When Hf1 S2 Te2 W1 in P-6m2 is calculated with PBE+D3(BJ), the formation enthalpy is -0.78 eV atom⁻¹.

We ran PBE+rVV10L on Cd2 Ge1 Hf1 O6 in R3 and found that its calculated direct band gap is 2.158 eV.

We ran r²SCAN on Ba2 O9 Sr1 Ti3 in Cm and found that its formation enthalpy is -3.46 eV atom⁻¹.

We ran rev-vdW-DF2 on Mn1 O2 Zn1 in P4mm and found that its total magnetic moment per atom is 0.94 μB/atom.

When Hg2BiCl in R3m is calculated with PW91 (remark: doubtful: it includes the strain energy of another functional's geometry), the formation enthalpy is -0.15 eV atom⁻¹.

We ran r²SCAN on ordered Ge0.2Si0.8C in Imm2 and found that its formation enthalpy is -0.22 eV atom⁻¹.

Measurements on unstrained W0.5Mo0.5S2 (alloy, P63/mmc) find a band gap of 1.4 eV (photoluminescence at ambient conditions). When ordered W0.5Mo0.5S2 in P-6m2 (-2% strain applied along the [1-100] axis) is calculated with PBE0@PBE, the calculated energy band gap is 1.97 eV.

When Mo1 Ti1 in Cmmm (+0.5% strain applied along the [010] axis) is calculated with EAM (force field) (remark: doubtful: it relaxed to a cell whose proportions differ from the given one's by over 8%), the min. optical phonon freq. at Γ (imag. as negative) is 111.8 cm^-1.

In experiments on As (phase not stated), the density is 5.72 g/cm³ (293 K, one allotrope, not named). When As in Pm-3m is calculated with PBE+D3(BJ), the a is 2.692 Å, the density is 6.374 g cm⁻³, the average nearest-neighbor distance is 2.692 Å and the shortest As–X distance (X any atom) is 2.692 Å.

Measurements on unstrained ZnO (P63mc) find a highest zone-centre phonon of 551.7 cm⁻¹ (single crystal, 10 K, inelastic neutron scattering). We ran Tersoff (force field) on wurtzite zinc(II) oxide ((0001) biaxial strain, ε = -1.5%) (remark: without LO-TO splitting) and found that its top zone-centre optical mode is 677 cm^-1.

We ran r²SCAN on Ge1 O6 Si2 in C2 ((001) biaxial strain, ε = +1%) and found that its longest Si–neighbour distance in the first coordination sphere is 1.624 Å and its lattice strain perpendicular to the (001) planes is -0.367 %.

When ordered Sn0.5Si0.125Ge0.375 in P3m1 ((0001) biaxial strain, ε = +1.5%) is calculated with PET-MAD-S 1.6 (machine-learned potential), the average volume per atom is 29.2 A^3/atom.